cubic BaSrUCoO6 (space group No. 216); PBEsol+U (remark: doubtful: it includes the strain energy of another functional's geometry); alloy formation enthalpy from the Fm-3m parent compounds Ba2UCoO6 and Sr2UCoO6: 3.228 meV atom⁻¹
rhombohedral ZrTiF6 (space group No. 166); DFT-HSE06; highest spin magnetic moment among all atomic sites: 1.387 Bohr magnetons
(110) tetragonal RhPtNi2 surface (space group No. 99), 3.8 Å slab; PBEsol+SOC; net spin moment: 0.5 μB per atom
YCoRhB2C (space group I-4m2); SevenNet-0 (machine-learned potential); alloy formation enthalpy from the I4/mmm parent compounds YRh2B2C and YCo2B2C: 24.35 meV atom⁻¹
(100) tetragonal SnGeSi4 surface (space group No. 119), H-passivated thin film, t = 8.0 Å; DFT-PBEsol; electron affinity (EA): 3.6 eV
rhombohedral TaNb5Co7 (space group No. 160); PET-OMat-S (machine-learned potential); C44: 73.53 GPa; isotropic Poisson ratio (VRH): 0.301
rhombohedral KAg2AlF6 (space group No. 148), Ca(K), 1 in every 4 substituted; PET-OMat-S (machine-learned potential); energy of substitution: -1.9 eV
TaNb4Cu4Si4 (space group I4/m), neutral Nb vacancy, 26-atom cell, from the pure elements; PET-OMat-S (machine-learned potential); defect formation enthalpy ΔHf: 3.3 eV
Ti5VAu2 (space group P-4m2), neutral Au vacancy, 32-atom cell; DFT-r2SCAN; density of states N(E) averaged over approximately EF ± 0.4 eV: 0.922 states/eV per atom; spin polarisation near the Fermi level: -7.15 %; total magnetic moment per cell: 2.708 Bohr magnetons; highest spin magnetic moment among all atomic sites: 1.650 Bohr magnetons
trigonal Hf2TiS4Se2 (space group No. 164); r2SCAN+D3(BJ); unit-cell edge length a: 3.601 angstrom; lattice parameter c: 17.72 angstrom
MgNb2S4 (space group Pnnm), (001) surface, 8.4 Å film; DFT-PBEsol; work function: 4.2 eV
monoclinic PdSnSe4 (space group No. 12), As(Se) (next to 2 Pd and 1 Sn), 1 in every 24 substituted; PET-OMat-S+D3(BJ) (machine-learned potential); energy of substitution: 0.7 eV
La2Pd3AuP4 (space group P-4m2); vdW-DF3-opt2; density of states N(E) averaged over approximately EF ± 0.4 eV: 0.342 states/eV per atom
(110) tetragonal CaIr2Sn2 surface (space group No. 129), 4.4 Å slab; HISS+SOC (remark: doubtful: it includes the strain energy of another functional's geometry); surface energy per unit area: 1.0 J/m²
orthorhombic CdHgZnS3 (space group No. 25), Ga(Zn) (site 2 of 2), 1 in every 4 substituted; DFT-PBEsol; calculated max. energy gap near EF: 0.490 eV; calculated energy gap between occupied and unoccupied states: 0.000 eV
monoclinic Sb4As2Se2S (space group No. 12); HLE17; calculated bandgap: 0.0 eV
tetragonal ScPt5P (space group No. 123), neutral Sc(Pt) (11-fold site), 28-site supercell; r2SCAN+SOC; density of states N(E) averaged over approximately EF ± 0.4 eV: 0.303 states/eV per atom
VWRu (space group P4/nmm), (100) surface, 7.6 Å film; DFT-r2SCAN; surface energy per unit area: 3.3 J/m²
tetragonal La2MnReIn10 (space group No. 139); rMS-RPBEl (remark: doubtful: it includes the strain energy of another functional's geometry); alloy formation enthalpy from the P4/mmm parent compounds LaMnIn5 and LaReIn5: -5.572 meV atom⁻¹
hexagonal Zr6FeSn2 (space group No. 189); GAM; density of states N(E) averaged over approximately EF ± 0.4 eV: 0.998 states/eV per atom
Bi2Se2Te (space group R3m), sheet, 1 layer; rVV10; cleavage energy: 0.4 J/m²
Ge3N4 (space group I41/amd), Bi substituting for Ge (4-fold site), 1 in 12; vdW-DF2; energy of substitution: 2.8 eV
HfTi2N (space group Cmmm), (100) surface, 4.6 Å film; DFT-PBEsol; density of states N(E) averaged over approximately EF ± 0.2 eV: 1.319 states/eV per atom
(101) tetragonal CuAl5 surface (space group No. 123), 10.9 Å slab; DFT-HSE06; calculated bandgap: 0.0 eV
monoclinic Hf2Zr5C3N4 (space group No. 8), neutral V(N) (site 4 of 4), 42-site supercell; DFT-r2SCAN; density of states N(E) averaged over approximately EF ± 0.4 eV: 0.217 states/eV per atom
grattarolaite (Fe3PO7) (space group No. 160); DFT-PBEsol (remark: not the ground state); highest spin magnetic moment among all atomic sites: 4.045 Bohr magnetons; vs expt.: ordered moment = 4.3 μB (rhombohedral, non-centrosymmetric, powder, for Fe)
rhombohedral ScInO3 (space group No. 146), neutral V(O) (site 1 of 2), 40 atoms per supercell, pure elements as reference; rMS-RPBEl (remark: doubtful: it includes the strain energy of another functional's geometry); defect formation enthalpy ΔHf: 4.7 eV
orthorhombic PbZrO3 (lead(II) zirconate) (space group No. 74), Ga(Pb), 1 in every 8 substituted; DFT-HSE06 (remark: doubtful: differences from other cells or methods may come from unequal k-meshes, smearings or other settings); highest spin magnetic moment among all atomic sites: 0.174 Bohr magnetons
InAl4AsSb4 (space group R3m), Pb substituting for In, 1 in 4; DFT-HSE06 (remark: doubtful); calculated max. energy gap near EF: 0.363 eV
(10-11) omega-phase titanium surface, 15.9 Å slab; DFT (LDA); work function: 3.9 eV; vs expt.: Ti (P63/mmc): work function = 4.2 eV (photoelectric emission)
rhombohedral InGaZnO4 (indium gallium zinc oxide) (space group No. 160), Bi(In), 1 in every 4 substituted; AM05; calculated max. energy gap near EF: 1.161 eV; calculated energy gap between occupied and unoccupied states: 1.161 eV; vs expt.: undoped InGaZnO4 (R-3m): band gap = 3.5 eV (single crystal)
monoclinic Zn3Ta2O8 (space group No. 15), Sn(Ta), 1 in every 4 substituted; DFT-HSE06; calculated max. energy gap near EF: 4.080 eV; calculated energy gap between occupied and unoccupied states: 0.636 eV; total magnetic moment per cell: 1 Bohr magnetons; highest spin magnetic moment among all atomic sites: 0.658 Bohr magnetons; vs expt.: undoped Zn3Ta2O8 (C2/c): band gap = 4.5 eV (powder, UV-Vis diffuse reflectance)